Calculated properties

## Cr3Si-type PtV₃, -1% axial strain in the [111] direction
r²SCAN results
calculated band gap: 0.00 eV
observed: unstrained PtV3 (Pm-3n): band gap 0 eV (a metal, no gap)

## LuSb₂O₄Cl (No. 123)
MACE-MPA-0 (machine-learned potential) results
polycrystalline shear modulus in the Voigt-Reuss-Hill approximation: 46.36 GPa
Hill-averaged Young's modulus: 117.6 GPa
elastic stiffness coefficient c11: 187.6 GPa
elastic stiffness coefficient c12: 101.2 GPa
elastic stiffness coefficient c13: 34.78 GPa
elastic stiffness coefficient c33: 105.1 GPa

## VHf₂Se₄Te₂ (No. 156)
rev-vdW-DF2 results
ΔE_f: -0.87 eV/atom

## TaTiGe (No. 139)
PBEsol results
average DOS within approximately ±0.2 eV of the Fermi level: 0.568 states/eV per atom

## Co₃VB₂ (No. 191)
HSE06 results
volume per atom: 9.1 Å^3/atom

## Cd₂ZrSb (No. 119)
PBEsol results
remark: without LO-TO splitting
ω_max(Γ): 168 1/cm

## HgSb₂SeSCl₂ (No. 8), biaxially strained by +2% in the (100) plane
LDA results
remark: doubtful: it relaxed to a cell whose proportions differ from the given one's by over 8%
volume per atom: 25.8 Å^3/atom

## ZnNi₂PdY₄ (No. 166)
MACE-MPA-0 (machine-learned potential) results
polycrystalline shear modulus in the Voigt-Reuss-Hill approximation: 28.64 GPa
Hill-averaged Young's modulus: 76.26 GPa
elastic stiffness coefficient c11: 112.9 GPa
elastic stiffness coefficient c12: 57.65 GPa
elastic stiffness coefficient c13: 56.06 GPa
elastic stiffness coefficient c33: 112.8 GPa

## 1T-HfS2 (P-3m1)
rev-vdW-DF2 results
volume per atom: 21.9 Å^3/atom

## TaGaF3 (Pm-3m), on the lattice of VGaF3
PBEsol results
remark: doubtful: a missing or small moment may come from starting with too little spin, or none
average DOS within approximately ±0.4 eV of the Fermi level: 0.905 states/eV per atom

## CoFe₄Ge₂ (No. 166)
PBEsol results
volume per atom: 11.4 Å^3/atom

## Mo2ZnO4 (Fd-3m), +1.5% uniaxial strain along [110]
PET-MAD-S 1.6 (machine-learned potential) results
volume per atom: 11.1 Å^3/atom